{"formula": "orthorhombic AlMgTbTe₄", "sg": "Pnma", "xc": "HSE06", "remark": "4f levels left out", "calculated least direct gap [eV]": 1.85, "calculated band gap with spin-orbit coupling [eV]": 1.59}
{"formula": "monoclinic Mo₂NbCuSe₆", "sg": "P2/m", "xc": "HSE06", "calculated least direct gap [eV]": 0.84}
{"formula": "Cs2BaSrH6", "sg": "P21/c", "xc": "HSE06", "calculated least direct gap [eV]": 3.49}
{"formula": "tetragonal Sn₄Ra₉O₁₇", "sg": "I4̄", "xc": "HSE06", "calculated least direct gap [eV]": 3.29}
{"formula": "triclinic Al₅Mg₃BiTe₉", "sg": "P1", "xc": "HSE06", "calculated least direct gap [eV]": 2.34, "calculated band gap with spin-orbit coupling [eV]": 2.12}
{"formula": "ScAlO3 perovskite", "sg": "Pnma", "xc": "HSE06", "calculated least direct gap [eV]": 6.77, "density [g/cm³]": 4.30, "energy above competing phases [meV/atom]": 26, "expt.": "density = 4.28 g/cm³ (perovskite)"}
{"formula": "triclinic Al₃CuBaN₄", "sg": "P1̄", "xc": "HSE06", "calculated least direct gap [eV]": 3.15, "calculated band gap with spin-orbit coupling [eV]": 2.85, "density [g/cm³]": 5.14, "energy above competing phases [meV/atom]": 172}
{"formula": "monoclinic N₂H₈CsAgZn₄F₁₂", "sg": "Pm", "xc": "HSE06", "calculated least direct gap [eV]": 5.38, "calculated band gap with spin-orbit coupling [eV]": 5.13}
{"formula": "triclinic K₂ZnSbS₄H", "sg": "P1̄", "xc": "HSE06", "calculated least direct gap [eV]": 3.79}
{"formula": "ThHf2O6", "sg": "Pnma", "xc": "HSE06", "calculated least direct gap [eV]": 6.52, "density [g/cm³]": 9.44, "energy above competing phases [meV/atom]": 49}
{"formula": "hexagonal molybdenum(VI) oxide (MoO₃)", "sg": "P6₃/m", "xc": "r2SCANh", "calculated least direct gap [eV]": 4.25, "density [g/cm³]": 3.92, "energy above competing phases [meV/atom]": 40, "expt.": "MoO3 (orthorhombic alpha-MoO3, Pnma): smallest direct gap = 3.2 eV (nanostructure, diffuse reflectance spectroscopy); MoO3 (orthorhombic, Pnma): density = 4.69 g/cm³"}
{"formula": "rhombohedral KNbO3", "sg": "R3m", "xc": "HSE06", "calculated least direct gap [eV]": 4.63, "calculated band gap with spin-orbit coupling [eV]": 3.65}
{"formula": "zinc-blende GaAs", "sg": "F-43m", "xc": "HSE06", "calculated least direct gap [eV]": 1.34, "calculated band gap with spin-orbit coupling [eV]": 1.22, "expt.": "band gap = 1.43 eV (bulk), band gap = 1.43 eV (zincblende)"}
{"formula": "monoclinic MgB₁₂C₂", "xc": "HSE06", "calculated least direct gap [eV]": 3.47}
{"formula": "tetragonal Al₂Mg₃Ge₃P₈", "sg": "P4̄", "xc": "HSE06", "calculated least direct gap [eV]": 2.07, "calculated band gap with spin-orbit coupling [eV]": 2.04}
{"formula": "monoclinic PtCu₁₆Si₇O₂₄", "sg": "Pm", "xc": "B3LYP", "calculated least direct gap [eV]": 0.87, "density [g/cm³]": 4.36, "energy above competing phases [meV/atom]": 168}
{"formula": "orthorhombic MgS₂O₃", "sg": "Pnma", "xc": "HSE06", "calculated least direct gap [eV]": 5.65}
{"formula": "triclinic TcIn₁₄ZnO₂₄", "sg": "P1̄", "xc": "HSE06", "calculated least direct gap [eV]": 2.16}
{"formula": "SrAlSbO", "sg": "P63mc", "xc": "HSE06", "calculated least direct gap [eV]": 2.56, "calculated band gap with spin-orbit coupling [eV]": 1.90}
{"formula": "SiC", "sg": "C2/c", "xc": "HSE06", "calculated least direct gap [eV]": 3.25, "density [g/cm³]": 3.19, "expt.": "SiC (cubic, F-43m): smallest direct gap = 6.0 eV (300 K); SiC (hexagonal, P63mc): density = 3.17 g/cm³ (single crystal)"}
{"formula": "rhombohedral SnONH", "sg": "R3m", "xc": "HSE06", "calculated least direct gap [eV]": 3.42}
{"formula": "Li2V7Si4S16", "sg": "P1", "xc": "HSE06", "calculated least direct gap [eV]": 2.68}
{"formula": "NaLi2Sr8Cu2Si4Cl5", "sg": "R-3m", "xc": "HSE06", "calculated least direct gap [eV]": 0.34}
{"formula": "Cs4NaIn2TaS8", "sg": "P42/nmc", "xc": "r2SCAN+rVV10", "calculated least direct gap [eV]": 3.23}